{"formula": "double perovskite barium yttrium tantalate", "sg": "Fm3̄m", "xc": "BLYP", "high-frequency dielectric constant": 4.47}
{"formula": "cubic BaTiO3", "sg": "Pm-3m", "observed": "a = 4.031 Å (cubic)", "xc": "MS2", "lattice parameter a [angstrom]": 3.988}
{"formula": "alpha-cesium chloride", "sg": "Pm3̄m", "observed": "bulk modulus 18.01 GPa", "xc": "PBE+D3", "B_0 [GPa]": 17}
{"formula": "Li2ZrF6", "sg": "P-31m", "xc": "optB88-vdW", "E_f [eV/atom]": -3.64}
{"formula": "GdMnO3", "sg": "Pnma", "observed": "band gap 1.2 eV (UV-visible absorption)", "xc": "B3LYP", "calculated bandgap energy [eV]": 2.57}
{"formula": "NaBrO3", "sg": "P213", "observed": "shear modulus 16.68 GPa (cubic, single crystal, 298 K, Hill average of single-crystal constants, adiabatic, ultrasonic pulse), Poisson's ratio 0.263 (cubic, single crystal, 300 K, Hill average of single-crystal constants, adiabatic, ultrasonic pulse), C11 54.78 GPa (single crystal), C12 17.1 GPa (at 298 K, by ultrasonic pulse superposition)", "xc": "optB86b-vdW", "modulus of elasticity in shear (isotropic) [GPa]": 19.0, "polycrystalline Young's modulus E [GPa]": 47.5, "aggregate Poisson's ratio": 0.251, "C11 [GPa]": 62.2, "C12 [GPa]": 16.5, "C13 [GPa]": 16.5}
{"formula": "zinc-blende GaSb", "sg": "F-43m", "observed": "Debye temperature 266 K (referred to 0 K)", "xc": "r2SCAN0", "Debye temperature [K]": 286}
{"formula": "BaMn2As2", "sg": "I4/mmm", "case": "on the r2SCAN structure", "xc": "r2SCANh", "calculated minimum direct band gap [eV]": 1.38}